First-principles data

MnFe14Co (space group Cmmm)
functional: PBEsol
lattice parameter a: 5.575 Å
lattice constant b: 7.888 Å
unit-cell parameter c: 7.880 Å
crystal density: 8.584 g/cm³
nearest-neighbor distance averaged over all atoms: 2.409 Å
shortest Mn nearest-neighbour distance: 2.403 Å

K<sub>3</sub>NiO<sub>2</sub> (space group P4<sub>2</sub>/mnm), (110) in-plane biaxial strain of -2%
functional: PBEsol
lattice parameter a: 5.983 Å
unit-cell parameter c: 6.768 Å
crystal density: 2.852 g/cm³
nearest-neighbor distance averaged over all atoms: 2.191 Å
shortest O nearest-neighbour distance: 1.732 Å
first-shell O bond distance (max.): 1.750 Å

C2H5N7O4 (space group P21/c)
functional: r²SCAN+D3(BJ)
lattice parameter a: 7.797 Å
lattice constant b: 9.796 Å
crystal density: 1.924 g/cm³
nearest-neighbor distance averaged over all atoms: 1.179 Å
β (conventional cell): 91.49 degrees
shortest N nearest-neighbour distance: 1.023 Å

ordered CdS<sub>0.6</sub>Se<sub>0.2</sub>Te<sub>0.2</sub> (space group R3m), pressure: 2 GPa
functional: r2SCAN
lattice parameter a: 3.934 Å
unit-cell parameter c: 48.73 Å
crystal density: 6.597 g/cm³
nearest-neighbor distance averaged over all atoms: 2.764 Å
shortest Cd nearest-neighbour distance: 2.721 Å
first-shell Cd bond distance (max.): 2.970 Å

Nb<sub>4</sub>Ir<sub>3</sub>Pt (space group P2/m), pressure: 7.5 GPa
functional: r2SCAN
lattice parameter a: 4.814 Å
lattice constant b: 2.818 Å
unit-cell parameter c: 9.315 Å
crystal density: 15.30 g/cm³
nearest-neighbor distance averaged over all atoms: 2.772 Å
shortest Pt nearest-neighbour distance: 2.789 Å

CdBi2S4 (space group R-3m), -1.5% uniaxial strain along [1-100]
functional: HSE06+D3
lattice parameter a: 3.937 Å
unit-cell parameter c: 37.75 Å
crystal density: 6.412 g/cm³
nearest-neighbor distance averaged over all atoms: 2.688 Å
shortest S nearest-neighbour distance: 2.680 Å
first-shell S bond distance (max.): 2.967 Å

Ca<sub>2</sub>GeS<sub>4</sub> (space group P2<sub>1</sub>/m)
functional: HSE06
lattice parameter a: 6.562 Å
lattice constant b: 6.685 Å
unit-cell parameter c: 7.739 Å
crystal density: 2.881 g/cm³
nearest-neighbor distance averaged over all atoms: 2.378 Å
β (conventional cell): 107.4 degrees
observed: Ca2GeS4 (orthorhombic, Pnma): density 2.58 g/cm³

Cd3ZnSe4 (space group R3m)
functional: HSE06
lattice parameter a: 4.260 Å
unit-cell parameter c: 41.99 Å
crystal density: 5.423 g/cm³
nearest-neighbor distance averaged over all atoms: 2.585 Å

Ta<sub>4</sub>Mo<sub>3</sub>Ir (space group Pmmm), (001) in-plane biaxial strain of +2.4%
functional: r2SCAN
lattice parameter a: 3.303 Å
lattice constant b: 4.636 Å
unit-cell parameter c: 8.817 Å
crystal density: 14.81 g/cm³
nearest-neighbor distance averaged over all atoms: 2.745 Å
shortest Ta nearest-neighbour distance: 2.723 Å

Ba2SnTe3 (space group C2/c), at 1.5 GPa
functional: HSE06
lattice parameter a: 15.11 Å
lattice constant b: 6.830 Å
unit-cell parameter c: 9.517 Å
crystal density: 5.531 g/cm³
nearest-neighbor distance averaged over all atoms: 3.212 Å
shortest Sn nearest-neighbour distance: 2.969 Å

silicon tetraiodide (space group I-43m)
functional: HSE06+D3
remark: doubtful: two programs disagree under rev-vdW-DF2
lattice parameter a: 8.181 Å

LiAgCrO<sub>4</sub> (space group I-4)
functional: HSE06
lattice parameter a: 5.087 Å
unit-cell parameter c: 8.118 Å
crystal density: 3.648 g/cm³
nearest-neighbor distance averaged over all atoms: 1.785 Å

TiRhCu<sub>2</sub> (space group I4/mmm)
functional: r2SCAN
lattice parameter a: 3.576 Å
unit-cell parameter c: 8.149 Å
crystal density: 8.857 g/cm³
nearest-neighbor distance averaged over all atoms: 2.528 Å
shortest Cu nearest-neighbour distance: 2.528 Å
first-shell Cu bond distance (max.): 2.711 Å

ZrNbSe<sub>4</sub> (space group P2/m)
functional: r²SCAN+rVV10
lattice parameter a: 6.213 Å
lattice constant b: 3.624 Å
unit-cell parameter c: 6.310 Å
crystal density: 5.844 g/cm³
nearest-neighbor distance averaged over all atoms: 2.627 Å
β (conventional cell): 90.21 degrees

MgSc2SnO6 (space group P-6m2)
functional: HSE06
lattice parameter a: 3.487 Å
unit-cell parameter c: 11.39 Å
crystal density: 4.556 g/cm³
nearest-neighbor distance averaged over all atoms: 1.996 Å

TlPbGeO<sub>3</sub>F (space group P-6m2), pressure: 15 GPa
functional: HSE06
lattice parameter a: 5.444 Å
unit-cell parameter c: 4.482 Å
crystal density: 7.957 g/cm³
nearest-neighbor distance averaged over all atoms: 1.971 Å
shortest Pb nearest-neighbour distance: 2.241 Å
first-shell Pb bond distance (max.): 2.241 Å

Ca<sub>2</sub>LuSbO<sub>6</sub> (space group C2/m)
functional: r2SCAN
lattice parameter a: 9.748 Å
lattice constant b: 5.724 Å
unit-cell parameter c: 5.676 Å
crystal density: 6.022 g/cm³
nearest-neighbor distance averaged over all atoms: 2.075 Å
β (conventional cell): 124.6 degrees

NaLi<sub>3</sub>PtO<sub>4</sub> (space group Cm), 58% unlike-species pairs, Cm ordering
functional: r2SCAN
lattice parameter a: 10.06 Å
lattice constant b: 3.766 Å
unit-cell parameter c: 6.970 Å
crystal density: 4.936 g/cm³
nearest-neighbor distance averaged over all atoms: 1.959 Å

Mo1 Ni2 Ru2 Si6 Ta1 (space group Cm, No. 8), +2% uniaxial strain along [001]
functional: r2SCAN
lattice parameter a: 13.58 Å
lattice constant b: 3.866 Å
unit-cell parameter c: 6.925 Å
crystal density: 7.101 g/cm³
nearest-neighbor distance averaged over all atoms: 2.413 Å
shortest Ru nearest-neighbour distance: 2.425 Å

Mg<sub>2</sub>Pd<sub>5</sub>Ag<sub>3</sub>Au<sub>2</sub> (space group Cm)
functional: r2SCAN
lattice parameter a: 12.00 Å
lattice constant b: 4.052 Å
unit-cell parameter c: 8.892 Å
crystal density: 11.15 g/cm³
nearest-neighbor distance averaged over all atoms: 2.783 Å
β (conventional cell): 116.6 degrees

HfZr<sub>2</sub>S<sub>5</sub>Te (space group P1), (001) in-plane biaxial strain of -1%
functional: HSE06+D3
lattice parameter a: 6.337 Å
lattice constant b: 6.338 Å
unit-cell parameter c: 7.323 Å
crystal density: 4.880 g/cm³
nearest-neighbor distance averaged over all atoms: 2.568 Å
shortest Hf nearest-neighbour distance: 2.517 Å

ordered Cs<sub>0.5</sub>Na<sub>0.5</sub>BiTi<sub>2</sub>O<sub>6</sub> (space group Amm2), (001) in-plane biaxial strain of -1.5%
functional: HSE06
lattice parameter a: 7.498 Å
lattice constant b: 7.425 Å
unit-cell parameter c: 10.03 Å
crystal density: 5.695 g/cm³
nearest-neighbor distance averaged over all atoms: 1.954 Å
shortest Na nearest-neighbour distance: 2.447 Å

2H-niobium disulfide (space group P6<sub>3</sub>/mmc), (0001) in-plane biaxial strain of +0.75%
functional: r²SCAN+D3(BJ)
lattice parameter a: 3.356 Å
unit-cell parameter c: 11.89 Å
crystal density: 4.497 g/cm³
nearest-neighbor distance averaged over all atoms: 2.476 Å
shortest S nearest-neighbour distance: 2.476 Å
first-shell S bond distance (max.): 2.476 Å
observed: unstrained NbS2 (P63/mmc): a = 3.33, c = 11.95 Å (X-ray diffraction); unstrained NbS2 (hexagonal, P63/mmc): density 4.41 g/cm³

ordered Mg<sub>0.5</sub>Cd<sub>0.5</sub>S (space group P4/mmm), pressure: 6 GPa
functional: HSE06
lattice parameter a: 3.698 Å
unit-cell parameter c: 5.234 Å
crystal density: 4.659 g/cm³
nearest-neighbor distance averaged over all atoms: 2.615 Å
shortest Mg nearest-neighbour distance: 2.615 Å
first-shell Mg bond distance (max.): 2.617 Å